Relaxed structures from a DFT study of Pt on Ti's site in SrTiO3 (Pm-3m)

They can include metastable forms and reference structures, such as a clean host or a free molecule. Learned potentials proposed many of the starting structures, and made any amorphous part.

A periodic cell (O78PtSr26Ti25, charge +2), relaxed in r2SCAN:
130
Lattice="11.72 3.9067 0 0 11.72 -3.9067 3.9067 0 11.72" pbc="T T T"
O 0.002 5.864 -1.951
O 1.951 7.823 -1.955
O 5.862 7.814 -1.953
Ti 1.959 9.727 -1.953
O 3.906 9.765 -1.951
Ti 5.862 9.769 -1.955
O 7.814 9.769 -1.955
Ti 9.767 9.767 -1.956
O 1.957 11.709 -1.952
O 5.858 11.722 -1.954
O 9.767 11.724 -1.951
O 7.804 13.671 -1.953
Ti 9.783 13.675 -1.956
O 11.719 13.677 -1.953
O 1.949 1.953 -0.013
O 5.86 1.953 0.001
Sr 3.909 3.913 -0.009
Sr 7.811 3.906 -0.009
O 1.954 5.868 -0.001
O 5.862 5.858 0.002
O 9.769 5.861 0
Sr 3.913 7.816 0
Sr 7.806 7.822 -0.003
Sr 11.712 7.823 -0.007
O 1.95 9.76 0.002
O 5.862 9.769 0
O 9.766 9.764 0
Sr 3.914 11.71 0.006
Sr 7.823 11.711 0.004
Sr 11.712 11.72 0
O 9.763 13.677 -0.002
Ti 5.904 1.951 1.948
Pt 1.953 1.953 1.953
O 3.914 1.958 1.953
O 1.949 3.918 1.951
O 5.866 3.907 1.954
O 9.76 3.906 1.952
Ti 1.945 5.901 1.955
O 3.906 5.859 1.952
Ti 5.841 5.859 1.954
O 7.822 5.863 1.951
Ti 9.724 5.86 1.958
O 11.712 5.854 1.955
O 1.954 7.805 1.957
O 5.86 7.81 1.95
O 9.77 7.812 1.954
Ti 1.951 9.782 1.955
O 3.905 9.763 1.952
Ti 5.861 9.764 1.956
O 7.813 9.765 1.955
Ti 9.766 9.764 1.955
O 11.721 9.77 1.951
O 5.858 11.72 1.954
O 9.765 11.72 1.954
Ti 9.767 13.674 1.954
O 11.72 13.67 1.951
O 1.957 1.953 3.919
O 5.86 1.952 3.906
Sr 3.909 3.914 3.913
Sr 7.815 3.908 3.915
Sr 11.716 3.901 3.917
O 5.863 5.856 3.903
O 9.766 5.861 3.906
Sr 3.908 7.819 3.914
Sr 7.806 7.817 3.91
Sr 11.716 7.819 3.914
O 5.859 9.764 3.905
O 9.769 9.764 3.907
O 13.671 9.77 3.907
Sr 3.909 11.709 3.909
Sr 7.816 11.714 3.902
Sr 11.718 11.726 3.913
O 9.765 13.677 3.906
O 13.672 13.67 3.906
Ti 5.859 1.951 5.842
O 3.907 1.95 5.863
O 7.811 1.954 5.86
O 5.855 3.904 5.861
O 9.771 3.907 5.858
O 13.673 3.905 5.866
O 3.907 5.86 5.857
Ti 5.86 5.862 5.859
O 7.813 5.857 5.859
Ti 9.766 5.86 5.862
O 11.721 5.861 5.861
Ti 13.671 5.865 5.902
O 5.86 7.812 5.855
O 9.767 7.812 5.86
O 13.676 7.814 5.867
O 3.906 9.767 5.861
Ti 5.86 9.766 5.862
O 7.814 9.767 5.859
Ti 9.767 9.766 5.86
O 11.72 9.766 5.862
Ti 13.674 9.766 5.858
O 5.859 11.72 5.853
O 9.764 11.721 5.86
O 13.673 11.722 5.865
Ti 9.763 13.675 5.858
O 11.719 13.679 5.86
Ti 13.673 13.673 5.859
O 5.858 1.953 7.82
Sr 3.906 3.918 7.811
Sr 7.816 3.911 7.807
Sr 11.715 3.905 7.82
O 5.861 5.866 7.814
O 9.766 5.859 7.815
O 13.674 5.86 7.807
Sr 3.905 7.809 7.805
Sr 7.814 7.808 7.809
Sr 11.717 7.819 7.818
O 5.861 9.764 7.813
O 9.764 9.769 7.813
O 13.675 9.77 7.815
Sr 3.905 11.712 7.806
Sr 7.817 11.714 7.806
Sr 11.727 11.716 7.807
O 13.669 13.679 7.816
Ti 5.86 1.948 9.724
O 3.906 1.956 9.763
O 7.81 1.955 9.765
O 5.859 3.909 9.761
O 9.761 3.908 9.77
O 13.678 3.91 9.765
Ti 5.861 5.846 9.767
O 7.812 5.865 9.771
Ti 9.766 5.862 9.769
O 11.723 5.859 9.768
Ti 13.676 5.861 9.783
O 13.676 7.812 9.765

A periodic cell (O78PtSr26Ti25, charge +4, atomic moments summing to 1.8 μB), relaxed in r2SCAN with forces of up to 0.10 eV/Å left:
130
Lattice="11.72 3.9067 0 0 11.72 -3.9067 3.9067 0 11.72" pbc="T T T"
O 5.871 7.811 -1.951
Ti 5.857 9.777 -1.972
O 7.811 9.77 -1.99
O 1.998 11.714 -1.954
O 5.859 11.729 -1.956
O 9.767 11.726 -1.993
Ti 9.79 13.605 -1.96
O 7.803 13.65 -1.959
O 1.932 7.813 -1.93
Ti 1.969 9.703 -1.949
O 3.903 9.74 -1.947
Ti 9.758 9.746 -1.944
O 11.702 13.703 -1.949
Sr 7.772 7.841 -0.062
Sr 11.752 7.781 -0.136
Sr 7.764 11.734 -0.056
O 1.982 1.958 0.045
O 5.839 1.988 0.01
Sr 3.962 3.916 -0.037
Sr 7.804 3.885 -0.041
O 1.867 5.813 0.046
O 5.89 5.867 0.015
O 9.794 5.932 0.032
Sr 3.932 7.827 -0.03
O 1.931 9.762 0.001
O 5.855 9.773 0.001
O 9.7 9.831 -0.009
Sr 3.919 11.686 0.004
Sr 11.714 11.739 -0.05
O 9.753 13.671 -0.01
Ti 5.927 1.964 1.927
O 11.751 5.753 1.938
O 1.733 7.73 1.95
O 1.996 11.708 1.944
O 9.916 11.736 1.949
O 7.812 13.603 1.947
Ti 9.757 13.733 1.949
Pt 1.987 1.942 1.957
O 3.929 1.986 1.973
O 2.051 3.889 1.968
O 9.678 3.926 1.954
O 5.947 3.955 1.962
Ti 9.801 5.726 1.966
Ti 2.109 5.867 1.958
O 3.916 5.927 1.957
Ti 5.96 5.899 1.955
O 7.912 6.092 1.957
O 5.839 7.819 1.962
O 10.303 8.059 1.953
O 11.407 9.103 1.954
O 3.865 9.669 1.95
O 7.786 9.699 1.957
Ti 1.906 9.771 1.966
Ti 5.781 9.751 1.955
Ti 9.597 9.938 1.959
O 5.815 11.7 1.953
O 11.707 13.759 1.96
O 1.954 1.929 3.87
O 5.859 1.962 3.901
Sr 3.963 3.91 3.94
Sr 7.807 3.897 3.936
Sr 11.733 3.871 3.941
O 5.892 5.863 3.901
O 9.812 5.929 3.873
O 13.586 9.73 3.862
O 5.843 9.778 3.914
O 9.701 9.838 3.907
Sr 3.894 11.693 3.92
O 9.741 13.686 3.902
O 13.665 13.668 3.901
Sr 3.921 7.829 3.95
Sr 7.783 7.835 3.974
Sr 7.771 11.741 3.953
Sr 11.716 11.76 3.971
Sr 11.754 7.782 4.05
Ti 5.858 1.933 5.818
O 3.905 1.963 5.835
O 9.72 3.918 5.825
O 3.906 5.839 5.811
O 7.822 5.88 5.847
O 13.672 7.79 5.847
O 13.679 11.713 5.844
Ti 9.757 13.68 5.848
O 5.89 3.895 5.872
O 11.736 5.819 5.863
Ti 5.864 5.853 5.855
Ti 9.761 5.886 5.871
O 5.848 7.811 5.869
O 9.781 7.819 5.857
O 3.899 9.772 5.865
Ti 5.861 9.758 5.868
O 7.799 9.761 5.878
Ti 9.76 9.783 5.851
O 11.712 9.773 5.862
Ti 13.667 9.766 5.872
O 5.864 11.728 5.891
O 9.755 11.737 5.885
O 11.71 13.676 5.86
Ti 13.674 13.672 5.869
Ti 13.684 5.848 5.965
O 5.849 1.938 7.816
Sr 3.901 3.922 7.796
Sr 7.814 3.925 7.807
Sr 11.705 3.911 7.838
O 13.7 5.849 7.822
O 5.86 5.857 7.822
O 9.764 5.859 7.809
Sr 3.905 7.792 7.794
Sr 7.821 7.816 7.812
Sr 11.704 7.834 7.832
O 5.842 9.766 7.832
O 9.744 9.772 7.811
O 13.685 9.757 7.791
Sr 3.924 11.663 7.783
Sr 7.842 11.693 7.8
Sr 11.716 11.704 7.793
O 13.665 13.692 7.813
Ti 5.858 1.939 9.672
O 3.919 1.944 9.794
O 7.798 1.959 9.778
O 5.864 3.898 9.773
O 9.76 3.916 9.765
O 13.673 3.917 9.785
Ti 5.852 5.835 9.759
O 7.802 5.872 9.81
Ti 9.763 5.868 9.771
O 11.732 5.86 9.773
Ti 13.668 5.854 9.811
O 13.678 7.814 9.758
O 15.621 9.77 9.764

A periodic cell (O78PtSr26Ti25, charge -2), relaxed in r2SCAN with forces of up to 0.34 eV/Å left:
130
Lattice="11.72 3.9067 0 0 11.72 -3.9067 3.9067 0 11.72" pbc="T T T"
O 1.823 11.684 -2.158
O 9.65 11.718 -2.073
O 7.814 9.657 -1.966
Ti 5.864 9.77 -1.952
Ti 9.759 9.768 -1.96
O 11.713 13.551 -1.956
Ti 9.775 13.678 -1.954
Ti 1.958 9.745 -1.946
O 3.907 9.869 -1.944
O 11.717 9.874 -1.943
O 7.806 13.78 -1.949
O 2.05 7.822 -1.807
O 5.981 11.719 -1.837
O 1.94 2.16 -0.026
Sr 3.908 3.911 0.002
Sr 7.806 3.909 0
O 1.955 5.714 0.004
O 9.758 5.741 -0.013
O 5.863 5.976 0.004
Sr 3.922 7.818 0.003
Sr 7.804 7.816 -0.01
Sr 11.703 7.825 -0.008
O 5.871 9.656 0.004
O 1.948 9.915 -0.004
O 9.756 9.879 -0.004
Sr 3.922 11.71 0.007
Sr 7.826 11.719 0.01
Sr 11.703 11.72 -0.003
O 9.764 13.563 -0.003
O 5.762 3.912 1.842
O 1.855 7.807 1.807
O 9.646 7.816 1.839
O 5.765 11.722 1.842
O 3.941 1.822 1.948
O 7.823 5.756 1.949
Ti 1.946 5.887 1.947
O 3.908 9.662 1.941
O 11.719 9.665 1.944
Pt 1.954 1.947 1.953
Ti 5.877 1.951 1.951
Ti 5.852 5.86 1.952
Ti 9.754 5.862 1.954
O 3.914 5.984 1.955
O 11.688 5.996 1.96
Ti 1.954 9.785 1.961
Ti 5.869 9.767 1.959
Ti 9.765 9.765 1.952
O 7.813 9.878 1.966
O 7.816 13.58 1.963
Ti 9.767 13.674 1.958
O 11.726 13.767 1.952
O 9.867 3.904 2.063
O 5.978 7.818 2.074
O 2.048 11.711 2.109
O 9.867 11.721 2.059
O 2.083 3.945 2.156
O 1.967 1.751 3.935
O 5.87 2.075 3.92
Sr 3.929 3.909 3.922
Sr 7.82 3.907 3.907
Sr 11.718 3.905 3.907
O 5.868 5.736 3.909
O 9.75 5.97 3.909
Sr 3.912 7.82 3.907
Sr 7.822 7.816 3.916
Sr 11.713 7.824 3.902
O 9.776 9.657 3.905
O 5.847 9.9 3.912
O 13.668 9.928 3.907
Sr 3.915 11.721 3.915
Sr 7.822 11.717 3.909
Sr 11.713 11.726 3.911
O 13.684 13.525 3.901
O 9.772 13.788 3.904
O 9.681 3.906 5.747
O 5.777 7.816 5.725
O 13.588 7.81 5.712
O 3.907 5.772 5.849
O 9.682 11.722 5.751
O 11.724 13.589 5.846
Ti 5.862 1.95 5.855
O 3.913 2.046 5.88
O 11.717 5.77 5.861
Ti 5.864 5.861 5.856
O 7.808 5.948 5.873
Ti 9.767 5.861 5.858
Ti 13.673 5.868 5.872
O 7.813 9.684 5.852
Ti 5.86 9.759 5.868
Ti 9.766 9.767 5.859
Ti 13.674 9.776 5.852
O 3.906 9.859 5.87
O 11.722 9.851 5.867
Ti 9.762 13.676 5.862
Ti 13.667 13.676 5.862
O 5.944 3.908 5.998
O 9.85 7.813 5.968
O 5.948 11.725 6.009
O 13.756 11.72 5.995
O 5.871 1.821 7.833
Sr 3.899 3.908 7.804
Sr 7.822 3.906 7.815
Sr 11.708 3.913 7.813
O 9.76 5.748 7.817
O 5.849 6.01 7.819
O 13.663 5.995 7.795
Sr 3.901 7.81 7.811
Sr 7.819 7.81 7.811
Sr 11.712 7.817 7.81
O 5.866 9.607 7.813
O 13.685 9.635 7.808
O 9.757 9.879 7.815
Sr 7.82 11.711 7.82
Sr 11.712 11.72 7.801
O 9.785 13.563 7.811
O 13.665 13.8 7.811
O 5.763 3.918 9.613
O 13.589 3.907 9.628
O 3.901 1.861 9.747
O 9.666 7.815 9.66
Ti 5.86 1.948 9.756
O 7.816 2.047 9.766
Ti 5.857 5.845 9.761
O 7.806 5.77 9.77
Ti 9.764 5.864 9.764
Ti 13.672 5.864 9.77
O 11.717 5.954 9.758
O 9.851 3.91 9.882
O 13.769 7.813 9.878
Sr 15.606 3.905 11.704

A periodic cell (O78PtSr26Ti25, charge +1, atomic moments summing to 0.9 μB), relaxed in r2SCAN with forces of up to 0.13 eV/Å left:
130
Lattice="11.72 3.9067 0 0 11.72 -3.9067 3.9067 0 11.72" pbc="T T T"
O 0.002 5.864 -1.955
O 1.949 7.822 -1.964
Ti 1.961 9.742 -1.953
O 3.91 9.749 -1.952
Ti 5.861 9.768 -1.955
O 7.815 9.762 -1.954
Ti 9.765 9.769 -1.957
O 5.858 11.719 -1.955
O 9.759 11.722 -1.952
O 7.802 13.664 -1.956
Ti 9.792 13.674 -1.956
O 11.716 13.666 -1.953
O 1.96 11.688 -1.95
O 1.954 1.952 0.004
O 5.837 1.955 0.006
Sr 3.914 3.923 -0.015
Sr 7.811 3.905 -0.008
O 1.955 5.879 -0.005
O 5.865 5.857 0.003
O 9.786 5.859 0.009
Sr 3.909 7.818 -0.001
Sr 7.806 7.827 -0.001
Sr 11.71 7.836 -0.01
O 1.947 9.75 0.006
O 5.858 9.771 0
O 9.768 9.762 0
Sr 3.915 11.697 0.009
Sr 7.823 11.706 0.002
Sr 11.714 11.718 0.001
O 9.761 13.678 -0.002
Ti 5.915 1.95 1.944
O 1.946 3.939 1.949
Pt 1.953 1.953 1.953
O 3.9 1.964 1.955
O 5.875 3.91 1.952
O 9.752 3.903 1.954
O 11.726 5.849 1.952
Ti 1.941 5.887 1.954
O 3.909 5.869 1.952
Ti 5.832 5.859 1.955
O 7.823 5.87 1.955
Ti 9.711 5.861 1.962
O 1.954 7.806 1.965
O 5.868 7.811 1.951
O 9.769 7.815 1.955
Ti 1.951 9.774 1.955
O 3.903 9.763 1.956
Ti 5.863 9.762 1.957
O 7.811 9.771 1.954
Ti 9.766 9.765 1.955
O 11.715 9.785 1.953
O 5.855 11.725 1.956
O 9.754 11.724 1.954
Ti 9.765 13.671 1.952
O 11.716 13.669 1.956
O 13.672 15.623 1.96
O 1.952 1.955 3.903
O 5.842 1.953 3.897
Sr 3.912 3.925 3.917
Sr 7.813 3.909 3.915
Sr 11.711 3.891 3.922
O 5.863 5.854 3.903
O 9.789 5.858 3.902
Sr 3.905 7.819 3.912
Sr 7.805 7.823 3.911
Sr 11.71 7.831 3.92
O 5.858 9.765 3.904
O 9.766 9.766 3.908
O 13.674 9.772 3.911
Sr 3.907 11.699 3.908
Sr 7.818 11.709 3.899
Sr 11.716 11.721 3.911
O 9.75 13.677 3.908
O 13.664 13.671 3.911
O 3.9 1.95 5.843
Ti 5.859 1.951 5.834
O 7.82 5.857 5.849
O 5.862 7.811 5.849
O 5.859 11.72 5.85
O 7.803 1.959 5.851
O 5.855 3.903 5.859
O 9.77 3.908 5.859
O 3.908 5.86 5.856
Ti 5.859 5.865 5.858
Ti 9.767 5.861 5.866
O 11.73 5.859 5.851
Ti 13.673 5.861 5.917
O 9.769 7.811 5.858
O 13.675 7.813 5.871
O 3.905 9.767 5.862
Ti 5.86 9.767 5.863
O 7.813 9.766 5.861
Ti 9.766 9.765 5.86
O 11.719 9.766 5.86
Ti 13.674 9.765 5.858
O 9.762 11.723 5.862
O 13.67 11.722 5.87
Ti 9.763 13.674 5.855
O 11.712 13.678 5.87
Ti 13.673 13.67 5.86
O 5.846 1.957 7.815
Sr 3.908 3.927 7.811
Sr 7.817 3.917 7.805
Sr 11.712 3.898 7.823
O 5.869 5.865 7.809
O 9.781 5.858 7.813
O 13.687 5.856 7.812
Sr 3.907 7.808 7.807
Sr 7.815 7.812 7.812
Sr 11.716 7.824 7.821
O 5.858 9.761 7.809
O 9.766 9.767 7.812
O 13.676 9.768 7.815
Sr 3.902 11.7 7.802
Sr 7.822 11.701 7.801
Sr 11.729 11.709 7.806
O 13.669 13.681 7.816
Ti 5.859 1.951 9.71
O 3.913 1.954 9.784
O 7.802 1.955 9.775
O 5.859 3.911 9.761
O 9.761 3.907 9.769
O 13.679 3.91 9.767
Ti 5.86 5.855 9.768
O 7.815 5.866 9.766
Ti 9.767 5.864 9.771
O 11.73 5.854 9.778
Ti 13.675 5.86 9.792
O 9.778 7.81 9.768
O 13.679 7.808 9.764

A periodic cell (O36PtSr12Ti11, charge +4, net moment 2 μB), relaxed in HSE06 with forces of up to 0.16 eV/Å left:
60
Lattice="3.9067 7.8133 3.9067 3.9067 3.9067 -7.8133 -3.9067 7.8133 -3.9067" pbc="T T T"
Ti 1.992 9.718 -9.706
Sr -0.037 11.731 -7.851
O 1.933 13.644 -7.891
O 1.962 5.853 -7.803
Sr 0.033 7.83 -7.841
O 1.846 9.874 -7.845
Ti -2.012 9.756 -6.019
O 3.855 17.569 -5.964
Ti 1.987 5.738 -5.898
O 0.075 5.984 -5.853
O 2.087 7.939 -5.877
O 3.29 8.756 -5.895
O 2.155 11.735 -5.866
O 5.674 11.681 -5.867
Ti 5.81 13.623 -5.881
O 3.907 13.78 -5.88
O 1.904 15.628 -5.909
O 1.943 3.919 -5.847
O 3.903 5.873 -5.848
O -1.907 7.854 -5.81
O -0.045 9.844 -5.818
Ti 1.765 9.954 -5.815
O 0.03 13.589 -5.816
Ti 1.967 13.714 -5.714
O 5.7 9.796 -3.954
Sr -0.009 3.908 -3.898
O -1.927 5.888 -3.922
O 1.976 5.882 -3.889
Sr -3.843 7.822 -3.911
O 1.908 9.858 -3.9
Sr -0.013 11.761 -3.857
O 1.988 13.72 -3.912
O 1.962 17.559 -3.925
Sr 3.913 7.749 -3.783
Sr 0.03 7.822 -3.843
O -1.967 9.847 -3.806
Sr 3.921 11.765 -3.844
Ti 5.91 9.724 -2.065
O 1.896 3.895 -1.967
Ti 1.952 5.847 -1.999
O -0.009 5.9 -1.95
O -1.986 7.864 -2.011
Ti 2.049 9.796 -1.958
O 0.014 13.789 -1.963
O -1.93 3.947 -1.932
O 1.996 7.813 -1.934
Pt -1.941 9.793 -1.942
O -0.01 9.751 -1.938
O 3.88 9.801 -1.934
O -1.843 11.744 -1.88
O 1.981 11.786 -1.939
Ti 2.067 13.721 -1.855
Sr 0.032 3.845 -0.171
Sr 0.046 7.837 -0.082
Sr 3.893 7.842 -0.042
O 1.943 9.787 0.012
Sr 0.096 11.701 0.012
O 1.849 5.823 0.08
Ti 2.154 5.882 1.93
O 3.894 9.697 1.948

A periodic cell (O36PtSr12Ti11, charge +2), relaxed in HSE06:
60
Lattice="3.9067 7.8133 3.9067 3.9067 3.9067 -7.8133 -3.9067 7.8133 -3.9067" pbc="T T T"
O 0.004 9.764 -9.768
Pt 1.953 13.674 -9.765
Ti 1.978 9.723 -9.739
O 1.974 5.856 -7.812
Sr -0.003 7.813 -7.807
O 1.95 9.757 -7.812
Sr -0.002 11.711 -7.791
Sr 3.908 11.705 -7.796
O 1.963 13.68 -7.845
Sr 3.913 15.623 -7.797
Ti -1.95 9.762 -5.954
O 1.971 3.908 -5.852
O 0.01 5.854 -5.865
Ti 1.839 5.855 -5.856
O 3.974 5.864 -5.864
O 1.973 7.805 -5.859
O 5.853 7.819 -5.86
O -0.011 9.755 -5.851
Ti 1.943 9.757 -5.851
O 3.906 9.784 -5.857
Ti 5.83 9.804 -5.885
O 1.944 11.72 -5.857
O 3.909 13.671 -5.86
Ti 5.859 13.67 -5.86
O 1.958 15.639 -5.856
Ti 1.95 13.67 -5.767
O 1.952 1.957 -3.892
Sr 0.008 3.906 -3.9
O 1.973 5.863 -3.923
Sr 0.007 7.799 -3.912
Sr 3.896 7.811 -3.89
O -1.958 9.759 -3.875
O 1.926 9.761 -3.894
O 5.862 9.779 -3.902
Sr 0.001 11.723 -3.929
Sr 3.895 11.718 -3.915
O 1.946 13.672 -3.925
O -1.953 3.922 -1.952
O 1.958 3.909 -1.95
O 0 5.857 -1.969
Ti 1.957 5.857 -1.959
O 3.915 5.876 -1.978
O -1.948 7.812 -1.951
O 1.934 7.827 -1.954
Ti 2.064 9.766 -1.957
O 3.896 9.772 -1.958
Ti 5.929 9.765 -2.014
O 1.939 11.719 -1.964
O 1.95 15.614 -1.962
O -0.001 1.952 -1.948
O -0.067 9.777 -1.947
O -0.005 13.673 -1.949
Ti 1.881 13.67 -1.893
Sr -0.005 3.913 -0.013
O 1.956 5.871 -0.005
Sr 3.905 7.81 -0.005
O 1.936 9.773 -0.001
O 1.949 13.662 -0.007
O 1.958 7.799 1.951
Sr 3.899 7.816 3.888

A periodic cell (O36PtSr12Ti11, charge +1, net moment 1 μB), relaxed in HSE06 with forces of up to 0.27 eV/Å left:
60
Lattice="3.9067 7.8133 3.9067 3.9067 3.9067 -7.8133 -3.9067 7.8133 -3.9067" pbc="T T T"
O 1.954 5.857 -7.812
Sr 0.001 7.814 -7.81
O 1.953 9.753 -7.81
Sr -0.005 11.726 -7.805
O 1.95 13.684 -7.823
O 3.917 5.833 -5.866
O 0.011 5.869 -5.857
Ti 1.881 5.863 -5.855
O 1.962 7.811 -5.857
O 5.844 7.843 -5.865
Ti -1.949 9.769 -5.93
O -0.007 9.758 -5.858
Ti 1.95 9.765 -5.859
O 3.902 9.789 -5.853
Ti 5.843 9.786 -5.876
O 1.94 11.72 -5.861
O 3.905 13.669 -5.867
O 5.851 15.634 -5.861
O 3.902 17.579 -5.858
Ti 1.947 13.668 -5.79
O 1.954 15.633 -5.849
O 1.95 1.955 -3.895
Sr 0.003 3.907 -3.905
O 1.963 5.86 -3.914
Sr 0.008 7.819 -3.911
Sr 3.898 7.805 -3.906
O -1.95 9.752 -3.897
O 1.942 9.765 -3.9
O 5.863 9.775 -3.902
Sr 0.001 11.712 -3.915
Sr 3.903 11.718 -3.91
O 1.955 13.669 -3.918
O 1.965 3.904 -1.953
O 0.003 5.838 -1.96
Ti 1.954 5.858 -1.955
O 3.913 5.868 -1.956
O 1.943 7.814 -1.958
Pt -1.955 9.771 -1.955
Ti 2.024 9.761 -1.959
O 3.895 9.755 -1.958
Ti 5.9 9.766 -1.993
O 1.972 11.726 -1.961
O 0.003 13.674 -1.955
O 1.952 15.619 -1.965
O 0.001 1.958 -1.947
Ti -1.938 5.842 -1.938
O -1.937 7.786 -1.948
O -0.012 9.79 -1.947
O 5.84 11.712 -1.947
Ti 1.912 13.672 -1.914
Sr -0.007 3.905 -0.006
O 1.953 5.873 -0.004
Sr 0.008 7.812 0.008
Sr 3.903 7.811 -0.003
O 1.951 9.769 -0.001
Sr 0.006 11.71 0.006
O 1.949 13.664 -0.004
O 1.962 7.807 1.954
Ti 1.952 9.767 1.953
Sr 3.899 7.822 3.899

A periodic cell (O36PtSr12Ti11), relaxed in HSE06 with forces of up to 0.12 eV/Å left:
60
Lattice="3.9067 7.8133 3.9067 3.9067 3.9067 -7.8133 -3.9067 7.8133 -3.9067" pbc="T T T"
O 1.948 7.82 -9.767
O 1.961 9.757 -7.815
Sr -0.006 11.718 -7.808
O 1.94 13.68 -7.787
O 3.879 5.843 -5.858
O 0.011 5.869 -5.86
Ti 1.944 5.861 -5.859
O 1.954 7.814 -5.861
O 5.855 7.841 -5.859
Ti -1.953 9.768 -5.869
O 0.005 9.769 -5.876
Ti 1.951 9.766 -5.859
O 3.906 9.78 -5.863
O 1.949 11.718 -5.855
Ti 1.951 13.669 -5.852
O 3.91 13.671 -5.862
O 3.899 17.575 -5.856
O 1.948 15.631 -5.845
O 1.948 1.958 -3.895
O 1.944 5.867 -3.902
Sr 0.003 7.811 -3.913
Sr 3.901 7.813 -3.902
O -1.94 9.758 -3.934
O 1.961 9.758 -3.912
O 5.861 9.776 -3.9
Sr 0.002 11.72 -3.913
Sr 3.903 11.721 -3.903
O 1.958 13.667 -3.918
O 5.853 13.67 -3.912
Sr 3.903 15.624 -3.904
O 1.957 3.907 -1.959
O -0.001 5.845 -1.951
Ti 1.953 5.858 -1.954
O -1.948 7.786 -1.954
O 1.951 7.812 -1.954
Pt -1.955 9.768 -1.955
O 0.026 9.782 -1.956
Ti 1.961 9.763 -1.954
O 3.894 9.756 -1.954
Ti 5.865 9.765 -1.961
O 1.972 11.724 -1.964
O 0.006 13.678 -1.957
O 1.958 15.621 -1.969
Ti -1.949 5.853 -1.948
O 3.902 5.857 -1.938
O 5.839 11.715 -1.943
Ti 1.946 13.672 -1.947
Sr -0.004 3.907 -0.003
O 1.945 5.869 0
Sr 0.003 7.811 0.004
Sr 3.908 7.814 -0.003
O 1.959 9.768 0.004
Sr 0.002 11.717 0.003
Sr 3.907 11.717 -0.005
O 1.952 13.662 -0.007
Ti 1.946 5.866 1.947
O 1.958 7.806 1.954
Ti 1.952 9.766 1.953
O 3.903 9.768 1.955
Sr 3.904 7.815 3.904

A periodic cell (O36PtSr12Ti11, charge -2), relaxed in HSE06 with forces of up to 0.12 eV/Å left:
60
Lattice="3.9067 7.8133 3.9067 3.9067 3.9067 -7.8133 -3.9067 7.8133 -3.9067" pbc="T T T"
Pt 1.96 13.681 -9.758
Ti 1.969 9.709 -9.734
O 2.094 7.737 -9.603
O 2.2 16.012 -9.329
Sr 3.918 7.812 -7.799
O 1.952 9.917 -7.806
Sr 0.04 11.721 -7.806
Sr 3.946 15.582 -7.762
O 1.966 13.475 -7.741
O 1.834 7.834 -5.997
O 1.776 15.632 -6.019
O 3.901 9.705 -5.887
O 0.025 9.911 -5.855
Ti 1.951 13.685 -5.86
Ti 1.973 5.869 -5.846
O 3.851 6.026 -5.83
Ti -1.936 9.762 -5.842
Ti 1.951 9.777 -5.836
O -0.01 13.546 -5.848
O 3.902 13.812 -5.838
O 3.856 17.314 -5.83
O -1.761 7.826 -5.686
O 2.053 11.718 -5.682
O 2.101 3.93 -5.614
O -1.953 9.981 -3.963
O 1.926 6.048 -3.879
Sr -0.017 7.804 -3.855
Sr 3.939 7.833 -3.945
O 1.995 9.594 -3.918
Sr -0.028 11.73 -3.898
Sr 3.881 11.762 -3.879
O 5.876 13.526 -3.885
O 1.963 13.836 -3.923
Sr 3.884 15.608 -3.87
O 1.959 17.434 -3.874
O 5.83 10.13 -3.814
O -2.179 7.444 -2.378
O 1.819 11.714 -2.185
O 1.869 3.926 -2.115
Ti 1.969 5.858 -1.963
O 0.069 9.616 -1.968
Ti 1.949 9.765 -1.953
Ti 5.891 9.789 -1.981
O 3.933 13.555 -1.972
O 0.066 13.957 -1.968
O 0.02 5.936 -1.91
O 3.895 9.901 -1.918
Ti 1.937 13.658 -1.909
O 2.087 7.81 -1.802
O 1.998 13.323 -0.076
Sr -0.024 0.056 -0.034
O 1.97 5.727 0.009
Sr 0.003 7.828 0.002
Sr 3.944 7.844 -0.022
O 1.952 9.929 -0.006
Sr 3.945 11.689 -0.012
O 1.828 7.905 1.808
Ti 1.952 5.933 1.936
O 3.925 9.643 1.947
Ti 1.96 9.774 1.96

A periodic cell (O36PtSr12Ti11, charge +4), relaxed in HSE06 with forces of up to 0.36 eV/Å left:
60
Lattice="3.9067 7.8133 3.9067 3.9067 3.9067 -7.8133 -3.9067 7.8133 -3.9067" pbc="T T T"
O 1.945 7.846 -9.758
Ti 1.967 9.716 -9.714
O 1.925 13.664 -7.886
O 1.949 5.902 -7.785
O 1.826 9.859 -7.838
Sr -0.045 11.728 -7.842
Ti -2.028 9.751 -6.002
Ti 1.978 5.704 -5.873
O 3.929 5.782 -5.879
O 0.075 6.043 -5.858
O 2.481 8.117 -5.872
O 3.543 9.136 -5.876
O 2.076 11.748 -5.88
Ti 5.795 13.638 -5.872
O 3.894 13.75 -5.872
O 1.922 15.629 -5.879
O 3.851 17.598 -5.938
O -1.986 7.831 -5.838
O -0.042 9.702 -5.841
Ti 1.752 9.953 -5.849
O 5.675 11.652 -5.838
O 0.02 13.628 -5.839
Ti 1.94 13.702 -5.726
O -1.938 5.893 -3.913
O 1.979 5.914 -3.935
Sr -3.861 7.801 -3.924
O 5.751 9.757 -3.939
O 1.856 9.867 -3.888
Sr 3.898 11.731 -3.872
Sr -0.017 11.75 -3.863
O 1.969 13.691 -3.912
Sr 3.907 15.634 -3.949
Sr 0.002 7.814 -3.838
Sr 3.915 7.761 -3.81
O -1.943 9.806 -3.825
O 1.943 3.886 -1.97
O -0.006 5.849 -1.953
Ti 1.937 5.861 -1.97
O -1.932 7.837 -1.981
Ti 5.896 9.7 -2.048
Ti 2.029 9.788 -1.98
O 3.871 9.769 -1.962
O 5.791 11.735 -1.953
O -0.016 13.732 -1.957
O 1.968 7.811 -1.946
Pt -1.933 9.761 -1.948
O -0.016 9.78 -1.906
O -1.881 11.711 -1.94
O 2.006 11.785 -1.917
Ti 2.054 13.716 -1.864
Sr 0.031 3.855 -0.122
Sr 0.031 7.832 -0.059
O 1.886 5.847 0.035
Sr 3.869 7.833 -0.019
O 1.947 9.764 0.027
O 5.837 9.755 -0.013
Sr 0.074 11.7 0.006
Sr 3.877 11.705 0.024
Ti 2.117 5.85 1.937
O 3.88 9.722 1.972
